Task: estimate the DFT (r2SCAN) result for Zr4S5Se3 [P3m1].
Answer: harmonic average of the effective mass of holes over crystal directions 0.279 m0

Q: What does PBE+D3(BJ) give for WMoSe2Te2 [P-6m2]?
A: The harmonic average of the effective mass of holes over crystal directions is 0.590 m0.

Task: estimate the DFT-PBE result for AlInN2 [Pm].
Answer: harmonic average of the effective mass of holes over crystal directions 0.750 m0

Q: What does DFT-PBEsol give for LiRbF2 [C2/c] (uniaxial strain ε = +2.4% along [100]) (remark: doubtful)?
A: The harmonic average of the effective mass of holes over crystal directions is 5.584 m0.

Task: estimate the r2SCAN+rVV10 result for Sn3Sr2BaO9 [P4/mmm] (remark: doubtful).
Answer: harmonic average of the effective mass of holes over crystal directions 1.110 m0

Q: What does DFT-PBE give for GaAlCu2O4 [P-3m1] (-2% biaxial strain parallel to (0001)) (remark: doubtful)?
A: The harmonic average of the effective mass of holes over crystal directions is 4.027 m0 and the ⟨σ_∥⟩ (tension positive) is -6.089 GPa.

Q: What does DFT (r2SCAN) give for 3R-AlCuO2 (+0.8% biaxial strain parallel to (0001)) (remark: doubtful)?
A: The harmonic average of the effective mass of holes over crystal directions is 2.765 m0.
Measurements on unstrained AlCuO2 (delafossite 3R, R-3m) find a hole mass of 0.6 m_e (single crystal, in the basal plane, 300 K, ARPES).

Q: What does DFT-PBE give for ZnMgGe2O6 [R3] (remark: doubtful)?
A: The harmonic average of the effective mass of holes over crystal directions is 2.529 m0.

Q: What does DFT-PBEsol give for CsFeMo2O8 [P-3m1] (remark: doubtful)?
A: The harmonic average of the effective mass of holes over crystal directions is 3.006 m0.

Task: estimate the rev-vdW-DF2 result for MoW3Te8 [Pmm2] (+3% (010) biaxial strain, out-of-plane dimension fixed).
Answer: harmonic average of the effective mass of holes over crystal directions 1.174 m0, strain-induced change in total energy 21.03 meV per atom and ⟨σ_∥⟩ (tension positive) 4.215 GPa

Task: estimate the PBE+D3(BJ) result for MoWS4 [Pm] (-0.5% biaxial strain parallel to (001)).
Answer: harmonic average of the effective mass of holes over crystal directions 0.692 m0, strain-induced change in total energy 0.887 meV per atom and ⟨σ_∥⟩ (tension positive) -1.486 GPa

Task: estimate the PBE+D3 result for MgCdZn2O4 [Pm] (+2% uniaxial strain along [001], other dimensions held).
Answer: harmonic average of the effective mass of holes over crystal directions 0.521 m0

Task: estimate the GLLB-SC result for MgGeO2 [P4mm] (at 6 GPa).
Answer: harmonic average of the effective mass of holes over crystal directions 0.871 m0

Q: What does PBE+D3(BJ) give for Al3Ga5Se8 [P3m1] (+2% (0001) biaxial strain, out-of-plane dimension fixed)?
A: The harmonic average of the effective mass of holes over crystal directions is 0.278 m0, the strain-induced change in total energy is 6.887 meV per atom and the ⟨σ_∥⟩ (tension positive) is 2.159 GPa.

Q: What does DFT-PBE give for Zn2NBr [Pnma] (+1.2% biaxial strain parallel to (100)) (remark: doubtful)?
A: The harmonic average of the effective mass of holes over crystal directions is 0.726 m0.

Task: estimate the DFT-PBE result for AlIn3P2As2 [R3m] (uniaxial strain ε = -1.5% along [1-100]) (remark: doubtful: the gap is so narrow that the bands may be inverted).
Answer: harmonic average of the effective mass of holes over crystal directions 0.081 m0

Task: estimate the DFT-PBEsol result for Cu2ScAlO4 [P-6m2] (+3% biaxial strain in the (11-20) plane) (remark: doubtful).
Answer: harmonic average of the effective mass of holes over crystal directions 2.272 m0

Task: estimate the DFT-PBE result for cubic PbCsBr3 [Pm-3m].
Answer: harmonic average of the effective mass of holes over crystal directions 0.175 m0
In the lab, PbCsBr3 (Pnma) shows a hole mass of 0.26 m_e (angle-resolved photoelectron spectroscopy).

Task: estimate the rSCAN result for a 2D sheet of CuF2 (+2.4% in-plane biaxial strain).
Answer: harmonic average of the effective mass of holes over crystal directions 3.236 m0, highest spin magnetic moment among all atomic sites 0.766 μB, strain-induced change in total energy 0.227 meV per atom and mean normal membrane stress (tension positive) 1.396 N/m

Q: What does DFT (r2SCAN) give for LiBaBiTeO6 [F-43m] (remark: doubtful)?
A: The harmonic average of the effective mass of holes over crystal directions is 1.406 m0.

Task: estimate the DFT-PBE result for Ga7P6As [Imm2].
Answer: harmonic average of the effective mass of holes over crystal directions 0.197 m0

Task: estimate the DFT (LDA) result for HfZrGe2O8 [I-4m2].
Answer: harmonic average of the effective mass of holes over crystal directions 2.268 m0

Q: What does DFT (LDA) give for CdS [P63mc] ([11-20]–[1-100] shear strain: +1.2%)?
A: The harmonic average of the effective mass of holes over crystal directions is 0.270 m0.
As measured, unstrained CdS (phase not stated) has a hole mass of 0.8 m_e (weighted average).

Task: estimate the DFT-PBE result for Sn2Ge2SeTe3 [Cm] (uniaxial strain ε = -3% along [001]) (remark: doubtful: the gap is so narrow that the bands may be inverted).
Answer: harmonic average of the effective mass of holes over crystal directions 0.226 m0

Task: estimate the DFT-PBE result for open-framework Si (Si24) [Cmcm] (uniaxial strain ε = -1.2% along [010]).
Answer: harmonic average of the effective mass of holes over crystal directions 0.299 m0, strain-induced change in total energy 1.754 meV per atom and σ_uniaxial (tensile > 0) -2.100 GPa
When unstrained Si (Fd-3m) is measured, the hole mass is 0.5 m_e (density-of-states).

Task: estimate the DFT (LDA) result for a 2D sheet of GeSe (+0.8% uniaxial strain along the shortest lattice vector).
Answer: harmonic average of the effective mass of holes over crystal directions 0.121 m0

Task: estimate the rev-vdW-DF2 result for MoWTe4 [P-6m2] (remark: doubtful).
Answer: harmonic average of the effective mass of holes over crystal directions 1.444 m0

Q: What does DFT (r2SCAN) give for AuKS [Cmcm] (uniaxial strain ε = -0.8% along [001])?
A: The harmonic average of the effective mass of holes over crystal directions is 0.910 m0.

Task: estimate the DFT (r2SCAN) result for ScNbO4 [Cmmm] (+3.6% shear strain between [100] and [001]).
Answer: harmonic average of the effective mass of holes over crystal directions 2.065 m0, strain-induced change in total energy 6.320 meV per atom and shearing stress 4.715 GPa

Q: What does DFT-PBEsol give for hexagonal delafossite CuScO2 (pressure: 3 GPa) (remark: doubtful)?
A: The harmonic average of the effective mass of holes over crystal directions is 1.827 m0.

Task: estimate the DFT-PBEsol result for ScNaTe2 [I4/mcm] (pressure: 1 GPa).
Answer: harmonic average of the effective mass of holes over crystal directions 0.505 m0

Task: estimate the r2SCAN+rVV10 result for PtHfS4 [C2/m].
Answer: harmonic average of the effective mass of holes over crystal directions 1.028 m0